We ran r²SCAN+U on Rb3Co(NO3)Cl4 (Pnma, orthorhombic) and found that its largest magnetic moment from the spin density integrated over an atomic sphere is 2.58 μB and its energy of the lowest competing magnetic order relative to the lowest altermagnetic order is -0.3 meV per magnetic atom.
When K3LiZn2F9 (P-3m1, trigonal) is calculated with r²SCAN, the distance between the nearest zinc and fluorine atoms is 1.94 Å, the distance between the nearest lithium and fluorine atoms is 2.04 Å and the distance between the nearest potassium and fluorine atoms is 2.79 Å.
When FeNbO3F (P21/m, monoclinic) is calculated with HSE, the calculated VBM–CBM gap is 2.74 eV.
We ran r²SCAN shifted to the HSE06 gap on laffittite (AgHgAsS3) and found that its index of refraction at 589 nm along a principal axis tilted 39° from a is 2.93, its n at 589 nm along the indicatrix axis 15° from the crystallographic c axis is 3.15 and its index of refraction for b-polarized light (589 nm) is 3.26.
When MoO2IBr (Cc, monoclinic) is calculated with r²SCAN+rVV10 shifted to the HSE06 gap, the calculated absorption threshold measured from the band-gap energy is 0.20 eV, the optical absorption edge at 10 μm⁻¹ (direct transitions only) is 1.14 eV, the optical absorption coefficient for vertical transitions at a wavelength of 589 nm is 50 per μm and the ideal solar conversion efficiency of a 0.5 micron thick PV cell without phonon-assisted absorption is 23.8 %.
When C10H14N2O2S (P-1, triclinic) is calculated with r²SCAN+rVV10, the heat of formation is -0.16 eV atom⁻¹.
We ran r²SCAN on MgFe4Ge6 (I-42m, tetragonal) and found that its mean atoms-in-molecules (AIM) charge on Mg is 1.60 e, its mean atoms-in-molecules (AIM) charge on Fe is -0.15 e and its mean atoms-in-molecules (AIM) charge on Ge is -0.16 e.
When KSn2(PO4)3 (R-3) is calculated with r²SCAN, the electron density-of-states effective mass is 0.54 m₀, the Nc at 300 K is 9.9e+18 per cm³, the energy difference between the first and second conduction bands is 0.71 eV, the valence-band hole effective mass is 20 m₀, the effective hole mass for density of states calculations is 20 m₀ and the valence-band effective DOS at 300 K is 2.2e+21 per cm³.
We ran r²SCAN on Hf3Zr3CoGa2 (P-62m, hexagonal) and found that its worst-axis ρ0λ is 23.0 ×10⁻¹⁶ Ω m² and its degree of spin polarization of the current is 16 %.
When Pd4AuSn (C2/m, monoclinic) is calculated with r²SCAN, the electric field gradient Vzz at Sn is 8.86 ×10²¹ V/m² and the Sn-site field-gradient asymmetry parameter is 0.20.
When Rb3LiTh2S6 (C2/m) is calculated with r²SCAN+rVV10, the heat of formation is -1.93 eV atom⁻¹.
We ran r²SCAN+rVV10 on gibbsite Al(OH)3 (P21/c, monoclinic) and found that its cell volume per atom is 7.1 A^3/atom. When Al(OH)3 (P21/c) is measured, the volume is 7.39 Å³/atom (diffraction).